- InGa2PBi2 in I-4m2, (001) in-plane biaxial strain of -3%: r²SCAN+rVV10 (remark: doubtful: the average over energy may be far from the value at the Fermi level itself, and can even change the other way) electronic density of states near the Fermi level (within about 0.2 eV) 0.138 states/eV per atom
- HfTi2V2N5 in R-3m, ε_[0001] = +1.6%, uniaxial: revTPSS electronic density of states near the Fermi level (within about 0.2 eV) 0.498 states/eV per atom
- Hf3Si2 in P4/mbm: DFT-LDA electronic density of states near the Fermi level (within about 0.2 eV) 0.668 states/eV per atom
- Ag2AuSn in Fm-3m: AM05 electronic density of states near the Fermi level (within about 0.2 eV) 0.273 states/eV per atom, mean Fermi speed 11.18 10⁵ m/s
- Ni3Pd3Sb2 in I-4m2: revTPSS (remark: doubtful) electronic density of states near the Fermi level (within about 0.2 eV) 0.522 states/eV per atom
- WC-type NbN, (0001) in-plane biaxial strain of +1.5%: DFT (PBEsol) electronic density of states near the Fermi level (within about 0.2 eV) 0.131 states/eV per atom, strain energy per atom 10.93 meV/atom, average of the two in-plane principal stresses (tension taken as positive) 10.92 GPa
- Ta2TiC3 in P-3m1: DFT (PBEsol) electronic density of states near the Fermi level (within about 0.2 eV) 0.314 states/eV per atom
- TiHfCN in P4/mmm, (001) plane strained biaxially by +1.5%, remaining dimensions unchanged: DFT (PBE) electronic density of states near the Fermi level (within about 0.2 eV) 0.302 states/eV per atom, mean Fermi speed 6.541 10⁵ m/s, strain energy per atom 9.876 meV/atom, average of the two in-plane principal stresses (tension taken as positive) 9.384 GPa
- Mn2CoNiSb2 in R3m, (11-20) in-plane biaxial strain of -1.6%: DFT (PBE) (remark: doubtful: the average over energy may be far from the value at the Fermi level itself, and can even change the other way) electronic density of states near the Fermi level (within about 0.2 eV) 0.392 states/eV per atom, spin polarization near the Fermi level 88.65 %
- fcc Ti, under an applied pressure of 2 GPa: r2SCAN meta-GGA electronic density of states near the Fermi level (within about 0.2 eV) 1.526 states/eV per atom, mean Fermi speed 3.597 10⁵ m/s, enthalpy relative to the P6/mmm phase 91.73 meV/atom
- Hf3CoPd2Ge3 in Amm2, +0.75% shear strain between [010] and [100]: DFT (PBE) electronic density of states near the Fermi level (within about 0.2 eV) 0.591 states/eV per atom, strain energy per atom 0.261 meV/atom, shear stress τ 0.674 GPa
- SrIr2 in Fd-3m: WC electronic density of states near the Fermi level (within about 0.2 eV) 1.088 states/eV per atom
- β-FeB, magnetic moments reversed on every other (010) plane: DFT-LDA electronic density of states near the Fermi level (within about 0.2 eV) 1.007 states/eV per atom, maximum local spin moment 0.787 Bohr magnetons, energy difference E − E(FM start) 62.82 meV per Fe atom [expt.: FeB (Pnma): ordered moment = 1.1 μB (for Fe, 4 K, magnetisation)]
- Cu3Au-type NbIr3: r2SCAN meta-GGA electronic density of states near the Fermi level (within about 0.2 eV) 0.341 states/eV per atom, mean Fermi speed 6.650 10⁵ m/s
- CaNi5 in P6/mmm, lattice fixed to that of CaZn5: DFT (PBE) electronic density of states near the Fermi level (within about 0.2 eV) 1.609 states/eV per atom, spin polarization near the Fermi level -76.27 %, maximum local spin moment 0.583 Bohr magnetons
- Hf2Ta3C5 in R-3m, +1% uniaxial strain along [1-100], other dimensions held: revTPSS electronic density of states near the Fermi level (within about 0.2 eV) 0.252 states/eV per atom
- ZnGeN2 in P-6m2: r2SCAN meta-GGA (remark: doubtful) electronic density of states near the Fermi level (within about 0.2 eV) 0.315 states/eV per atom
- CaCuOS in Pmmm: revPBE (remark: doubtful) electronic density of states near the Fermi level (within about 0.2 eV) 0.248 states/eV per atom
- TiTaNbN3 in Imm2, (010) in-plane biaxial strain of +2.4%: DFT-LDA electronic density of states near the Fermi level (within about 0.2 eV) 0.430 states/eV per atom, strain energy per atom 26.13 meV/atom, average of the two in-plane principal stresses (tension taken as positive) 16.21 GPa
- rock-salt ZrN in Fm-3m, (001) in-plane biaxial strain of +2%: r2SCAN meta-GGA electronic density of states near the Fermi level (within about 0.2 eV) 0.335 states/eV per atom, mean Fermi speed 10.02 10⁵ m/s, strain energy per atom 17.19 meV/atom, average of the two in-plane principal stresses (tension taken as positive) 11.01 GPa
- SnPbZrNbO6 in Imm2: DFT (PBEsol) electronic density of states near the Fermi level (within about 0.2 eV) 0.268 states/eV per atom
- ordered ZnSe0.5Te0.5 in P-6m2: r2SCAN meta-GGA electronic density of states near the Fermi level (within about 0.2 eV) 0.187 states/eV per atom, mean Fermi speed 4.785 10⁵ m/s
- NbNiAl2 in I-4m2, [110]–[001] shear strain: +4.5%: DFT (PBEsol) electronic density of states near the Fermi level (within about 0.2 eV) 0.835 states/eV per atom, mean Fermi speed 2.911 10⁵ m/s, strain energy per atom 4.282 meV/atom, shear stress τ 2.192 GPa
- Sc2V2NiAg in P4/mmm: DFT (PBE) electronic density of states near the Fermi level (within about 0.2 eV) 1.033 states/eV per atom
- NbCu in R-3m: DFT (PBEsol) electronic density of states near the Fermi level (within about 0.2 eV) 0.855 states/eV per atom, mean Fermi speed 5.393 10⁵ m/s
- MnAs in P6_3/mmc, lattice fixed to that of MnSb: DFT (PBEsol) electronic density of states near the Fermi level (within about 0.2 eV) 0.511 states/eV per atom, mean Fermi speed 4.643 10⁵ m/s, spin polarization near the Fermi level 8.85 %, maximum local spin moment 3.552 Bohr magnetons [expt.: unstrained MnAs (NiAs type, P63/mmc): ordered moment = 3.5 μB (powder, for Mn, 130 K, magnetic form factor extrapolated to zero scattering vector, neutron diffraction)]
- Ce4AuPdCu2 in Pmmm, at 2 GPa: DFT (PBE) electronic density of states near the Fermi level (within about 0.2 eV) 2.180 states/eV per atom
- ordered Si0.5Ge0.25Sn0.25 in R3m: WC electronic density of states near the Fermi level (within about 0.2 eV) 0.061 states/eV per atom
- TaGe in F-43m: RPBE electronic density of states near the Fermi level (within about 0.2 eV) 0.846 states/eV per atom, mean Fermi speed 3.708 10⁵ m/s, c44 -12.05 GPa
- Mg2GeCuO4 in R3m: AM05 electronic density of states near the Fermi level (within about 0.2 eV) 0.426 states/eV per atom
- Fe3PtCo2 in P4/mmm: DFT (PBEsol) electronic density of states near the Fermi level (within about 0.2 eV) 0.716 states/eV per atom, spin polarization near the Fermi level -54.13 %, maximum local spin moment 2.832 Bohr magnetons
- Ba2FeNbO6 in P4/mmm, (001) in-plane biaxial strain of +3%: revPBE electronic density of states near the Fermi level (within about 0.2 eV) 0.202 states/eV per atom, spin polarization near the Fermi level -43.92 %, maximum local spin moment 3.757 Bohr magnetons